crystal, symmetry, case, theory, remark, result, measured
cubic ordered Ba0.5Sr0.5Pb3, "Fm-3m, No. 225", -, DFT (PBE), -, formation energy -0.37 eV/atom, -
TaNbSb2, Imm2, "(010) surface, 11.1 Å film", DFT (PBEsol), -, surface energy 1.94 J/m2, -
trigonal ordered Cd0.5Hg0.5Se0.5Te0.5, "P3m1, No. 156", -, DFT (PBEsol), -, lattice constant a 4.461 Å; lattice constant c 7.300 Å, -
(001) rock-salt hafnium(III) nitride surface, -, 6.7 Å film, DFT (PBEsol), -, mean distance to the nearest neighbour 2.190 Å; distance between the film's outermost nuclei 4.670 Å; shortest distance between two atoms 2.126 Å, -
Nb7MoN8, Pmm2, "neutral Nb vacancy (site 2 of 5), 32-atom cell", r2SCAN meta-GGA, -, mean outward shift of the defect site's first shell of neighbours 0.045 Å; largest shift of a host atom 0.075 Å, -
TaNbAsP, Pc, "(010) surface, 4.8 Å film", PET-MAD-S 1.6 (machine-learned potential), -, surface energy 1.82 J/m2, -
cubic gallium monophosphide, -, -, PBE+D3(BJ), -, shear modulus (Hill average) 50.29 GPa; Young's modulus (Hill average) 126.3 GPa; elastic constant C11 132.3 GPa; elastic constant C12 62.96 GPa; elastic constant C44 64.53 GPa; highest zone-centre vibration of the computed cell 366.7 cm⁻¹, "shear modulus 56.5 GPa, Young's modulus 142 GPa, C11 141.2 GPa (zincblende, single crystal, 300 K, n-type, 1-8e16 cm-3), C12 62.5 GPa (cubic, single crystal), C44 70.47 GPa (single crystal, 300 K)"
(11-20) rhombohedral LiAlPI surface, "R3m, No. 160", 6.3 Å film, DFT-LDA, "doubtful: the cells may differ in a second way, such as a distortion that only some of them made, so their differences needn't come from the stated change", electron affinity 3.67 eV, -
tetragonal samarium platinum silicide SmPtSi3, "I4mm, No. 107", -, DFT (PBE), -, lattice constant a 4.305 Å; lattice constant c 9.732 Å; density 7.914 g/cm³; mean distance to the nearest neighbour 2.560 Å; shortest distance between two atoms 2.405 Å, -
orthorhombic tungsten molybdenum silicide W2MoSi6, "Fmmm, No. 69", -, DFT (PBE), -, density of states within about 0.2 eV of the Fermi level 0.083 states/eV per atom; shear modulus (Hill average) 186.9 GPa; Young's modulus (Hill average) 434.3 GPa, -
BeHgZnTe3, Cm, "(010) surface, 4.3 Å film", PW91, -, theoretical band gap 1.95 eV, -
V-Ni compound VNi2, -, "(001)-oriented film, about 8 Å thick, with Ag for the outermost Ni", LDA (VWN)+SOC, -, density of states within about 0.2 eV of the Fermi level 0.859 states/eV per atom, -
Ru2Pt, Immm, "(010) surface, 5.7 Å film", BLYP, doubtful: it includes the strain energy of another functional's geometry, surface energy 2.15 J/m2, -
C40 CrSi2, P6222, -, PET-OMat-S (machine-learned potential), -, volume 11.9 Å³/atom, volume 12.02 Å³/atom (diffraction)
hexagonal hafnium molybdenum nitride HfMoN2, "P-6m2, No. 187", -, MACE-MPA-0 (machine-learned potential), doubtful: it relaxed to a cell whose proportions differ from the given one's by over 8%, shear modulus (Hill average) 84.21 GPa; Young's modulus (Hill average) 222.8 GPa; elastic constant C11 390.1 GPa; elastic constant C12 209.7 GPa; elastic constant C13 148.5 GPa; elastic constant C33 215.8 GPa, -
(11-20) hexagonal RbBa2PCl2 surface, "P-6m2, No. 187", 8.9 Å film, DFT (PBE), -, ionization potential 2.72 eV, -
(100) orthorhombic Al4BSb5 surface, "Imm2, No. 44", 6.3 Å film, DFT (PBEsol), -, surface energy 0.67 J/m2, -
rhombohedral lead mercury telluride PbHgTe2, "R3m, No. 160", "2D form, 3 layers", SCAN, doubtful: the gap is so narrow that the bands may be inverted, electron effective mass 0.04 m_e, -
fcc nickel, -, -, DFT (PBE), -, density of states within about 0.2 eV of the Fermi level 1.660 states/eV per atom; mean Fermi velocity 2.860 10⁵ m/s; spin polarisation near the Fermi level -79.17 %; largest spin moment on one atom 0.717 μB, "ordered moment 0.6 μB (for Ni, reduced to saturation at 0 K)"
monoclinic W3Te5S, "Cm, No. 8", -, rev-vdW-DF2, -, hole mass (harmonic mean over directions) 1.341 m_e; energy of mixing from WS2 and WTe2 in the R3m structure 15.63 meV/atom, -
ScNbB2, Pmn21, -, PET-MAD-S 1.6 (machine-learned potential), -, shear modulus (Hill average) 146.5 GPa; Young's modulus (Hill average) 339.1 GPa, -
cubic ordered Sc0.25In0.75N, "Pm-3m, No. 221", "Zr_Sc, 1 in 4", DFT (PBE), doubtful: it includes the strain energy of another functional's geometry, substitution energy 0.63 eV, -
(110) tetragonal Ru-Fe-Ni compound RuFe2Ni surface, "P4/mmm, No. 123", 8.4 Å film, DFT (PBE), -, mean distance to the nearest neighbour 2.461 Å; distance between the film's outermost nuclei 6.612 Å; shortest distance between two atoms 2.425 Å, -
InGaAlP3, P3m1, "Si substituting for Al (site 1 of 2), 1 in 6", DFT-LDA, -, substitution energy 1.84 eV, -
MgS, P63mc, "Al substituting for Mg (site 4 of 4), 1 in 24", r2SCAN meta-GGA, doubtful, net spin moment of the cell 0.408 μB; largest spin moment on one atom 0.042 μB, -
FeSb, P63/mmc, "(10-10) surface, 13.7 Å film", DFT (PBEsol), -, surface energy 1.40 J/m2, -
monoclinic cobalt platinum nickel silicide Co2PtNiSi4, "Pm, No. 6", -, DFT (PBEsol), -, formation energy -0.67 eV/atom, -
(010) orthorhombic Nb-Mo compound NbMo5 surface, "Cmmm, No. 65", 6.7 Å film, DFT (PBE), doubtful: it includes the strain energy of another functional's geometry, surface energy 2.75 J/m2, -
rhombohedral lead aluminum tin oxide PbAl2SnO6, "R3, No. 146", "neutral V_Sn, 40-atom cell, from the pure elements", r2SCAN+rVV10, doubtful: it includes the strain energy of another functional's geometry, formation energy 5.99 eV, -
GaAlO3, R-3, "N substituting for O, 16.7% N", PBE0@PBE, -, theoretical gap between filled and empty levels 2.664 eV; net spin moment of the cell 1 μB; largest spin moment on one atom 0.274 μB, -
(010) orthorhombic ordered Mg0.25Cd0.25Zn0.5O surface, "Amm2, No. 38", 12.0 Å film, revPBE, -, work function 5.27 eV, -
gallium monotelluride, -, 2D form, PBE+D3, -, electron affinity 3.59 eV, -